Calculated properties

Crystal  Symmetry  System  Theory  Calculated energy band gap [eV]  experimental value
CoCu7  #69  -  HSE12s  0.00  -
Pb3CdSe2Te2  #160  in the Hg3CdSe2Te2 lattice  M06-SX  0.37  -
V2C  R-3m  -  HSE06  0.00  VC0.5 (alloy, orthorhombic, Pbcn): band gap 0 eV (a metal, no gap)
CaTe  #221  -  vdW-DF3-opt2  0.00  CaTe (Fm-3m): optical gap 4.1 eV
K2HSCl  P21/m  on the lattice of K2HSBr  r2SCANh  4.57  -
Ta2W4Nb  #166  -  optB88-vdW  0.00  -
Pt3Se4Te2  #156  at 2 GPa  LDA  0.00  -
BaZnGa2Al  I-4m2  -  HSE03+SOC  0.00  -